DFT results

barite (BaSO$_4$) by revPBE -> calculated band gap 5.95 eV
rock-salt PbSe (space group Fm-3m) by vdW-DF-cx -> zone-center TO phonon frequency 56.5 cm⁻¹; vs experimental value: zone-centre TO phonon = 5.4 meV (far-infrared reflection)
tetragonal CsAuBr3 perovskite by revTPSS -> a-axis length 7.789 Å, c lattice constant 11.540 Å; vs experimental value: a = 7.787 Å (tetragonal distorted perovskite, single crystal, 298 K, single-crystal X-ray diffraction)
β-AuTi$_3$ by PBE -> cell volume per atom 16.7 Å3/atom; vs experimental value: volume = 16.54 Å³/atom (diffraction)
ZrLi$_2$F$_6$ (space group P-31m) by LAK -> a-axis length 4.938 Å, c lattice constant 4.650 Å; vs experimental value: a = 4.98, c = 4.66 Å
Rh$_2$Si (space group Pnma) by r2SCAN+rVV10 -> E$_{form}$ -0.75 eV/atom
Ba$_4$Ge$_3$S$_9$Cl$_2$ (space group P6$_3$) by RPBE -> cell volume per atom 31.4 Å3/atom; vs experimental value: volume = 27.96 Å³/atom (293 K, diffraction)
rock-salt CdO by SCAN -> a-axis length 4.699 Å; vs experimental value: a = 4.698 Å (cubic)
rynersonite (Ta$_2$CaO$_6$) by r2SCAN0 -> cell volume per atom 12.2 Å3/atom; vs experimental value: volume = 12.41 Å³/atom (diffraction)
tetragonal KN$_3$ by r2SCAN -> ε(0) 5.2; vs experimental value: static permittivity = 6.9
cubic NiO by rVV10 -> cell volume per atom 9.4 Å3/atom; vs experimental value: volume = 9.12 Å³/atom (diffraction)
Cs2AgF4 (space group Cmce) by vdW-DF3-opt2 -> spin contribution to the Ag magnetic moment 0.42 Bohr magnetons
pyrope garnet Al$_2$Mg$_3$Si$_3$O$_{12}$ by LDA (remark: the highest polar mode's) -> zone-center TO phonon frequency 976 cm⁻¹
orthorhombic HfPbO$_3$ (space group Pbam) by PBE -> C33 235 GPa, C44 70.3 GPa, C66 76.2 GPa
CdP$_4$ (space group P2$_1$/c) by PBEsol -> cell volume per atom 20.1 Å3/atom; vs experimental value: volume = 20.67 Å³/atom (diffraction)
spinel Cr$_2$HgS$_4$ by r2SCAN, corrected for spin-orbit coupling -> E$_{form}$ -0.86 eV/atom
body-centered tetragonal In by PBEsol, at 300 K with vibrations, on the crystal relaxed again in that -> cell volume per atom 26.2 Å3/atom; vs experimental value: volume = 26.02 Å³/atom (diffraction)
siderite (FeCO$_3$) by HSE06 (remark: in its own antiferromagnetic order) -> magnetic moment 0.00 μ_B/atom
antiferroelectric orthorhombic NbNaO$_3$ (space group Pbcm) by vdW-DF2 -> E$_{form}$ -2.85 eV/atom; vs experimental value: formation enthalpy = -1325 kJ/mol (rhombic, 298 K)
perovskite CoKF$_3$ by r2SCAN-L -> cell volume per atom 13.4 Å3/atom; vs experimental value: volume = 13.49 Å³/atom (diffraction)
orthorhombic Fe$_2$CuS$_3$ by r2SCANh -> a-axis length 6.251 Å, b 11.121 Å, c lattice constant 6.481 Å; vs experimental value: a = 6.459, b = 11.104, c = 6.22 Å (orthorhombic cubanite, single crystal, 300 K, Pcmn setting, single-crystal X-ray diffraction, on the paper's own axes)
WCa$_3$O$_6$ (space group P2$_1$/c) by HSE06+D3 -> cell volume per atom 12.5 Å3/atom; vs experimental value: volume = 12.91 Å³/atom (diffraction)
TaCl$_4$ (space group C2/m) by r2SCAN -> crystal cohesive energy 4.16 eV/atom
B2 RuSc (space group Pm-3m) by vdW-DF-cx -> E$_{form}$ -0.52 eV/atom; vs experimental value: formation enthalpy = -89 kJ/mol (give or take 0.023, by direct synthesis calorimetry)
Sn$_2$RbBr$_5$ (space group I4/mcm) by AM05 -> E$_{form}$ -1.01 eV/atom
Mn$_5$Si$_3$O$_{12}$ garnet by AM05 -> spin contribution to the Mn magnetic moment 4.23 Bohr magnetons
double perovskite WMgBa$_2$O$_6$ by r2SCAN0 (remark: the highest of several) -> wavenumber of the LO mode at the zone centre 729 cm⁻¹
HgCs$_2$Se$_2$ (space group Pbam), at the r2SCAN+rVV10 geometry by DD-RSH-CAM with spin-orbit coupling -> calculated lowest direct bandgap 3.84 eV; vs experimental value: optical gap = 3.0 eV (at an unstated temperature, by diffuse reflectance, on a powder)
perovskite TiYO$_3$ by r2SCAN+U -> orientation-averaged shear modulus G 76.4 GPa, polycrystalline Young's modulus E 202 GPa, orientation-averaged Poisson's ratio 0.321, C11 311 GPa, C12 159 GPa, C13 158 GPa
Ag$_2$NbS$_8$P$_2$ (space group Pnma) by HSE06 -> a-axis length 12.512 Å, b 26.693 Å, c lattice constant 6.839 Å; vs experimental value: a = 12.219, b = 26.372, c = 6.752 Å (diffraction, on the paper's own axes)
hexagonal CrH by vdW-DF3-opt2 -> cell volume per atom 6.6 Å3/atom
V5Ge3 (space group I4/mcm) by PBEsol -> E$_{form}$ -0.44 eV/atom; vs experimental value: formation enthalpy = -331.8 kJ/mol (tetragonal, 298 K)